Computed values

With PBE, we obtain for TaAsP (space group P2/c) (superlattice period 2 + 2) a ΔE_f of -0.57 eV per atom.
With CHGNet 0.3.0 (machine-learned potential), we obtain for wurtzite CdS a cell volume per atom of 26.2 Å^3/atom. As measured, it has a volume of 25.12 Å³/atom (diffraction).
With r²SCAN+rVV10, we obtain for a sheet of WSeTe (two layers, turned 180°, Te over a hollow) a calculated direct band gap of 0.986 eV.
Calculations on BiScO₃ (space group R3c) with PBE yield a cell volume per atom of 14.1 Å^3/atom. In the lab, BiScO3 (C2) shows a volume of 13.73 Å³/atom (diffraction).
With PET-OMAD-S+D3(BJ) (machine-learned potential), we obtain for a sheet of BiSbTe₃ (bilayer, 180° twist, Te on top of Te) an interlayer binding energy E_b of the two sheets of 0.392 J/m^2.
Calculations on a sheet of ZrAsBr (two monolayers in the same orientation, arsenic above bromine) with PET-OMat-S+D3(BJ) (machine-learned potential) yield an interlayer binding energy E_b of the two sheets of 0.274 J/m^2.
Calculations on VSnSe₄ (space group P-3m1) with PBE+D3(BJ) yield a ρ of 6.014 g/cm^3, a mean nearest-neighbour distance of 2.612 angstrom, a lattice constant a of 3.649 angstrom, a lattice parameter c of 11.63 angstrom and an average distance d_avg from Se to the 3 nearest atoms of 2.612 angstrom.
With r2SCAN, we obtain for a sheet of MoSe₂ (bilayer, 180° twist, Se on top of Se) a calculated direct band gap of 1.649 eV.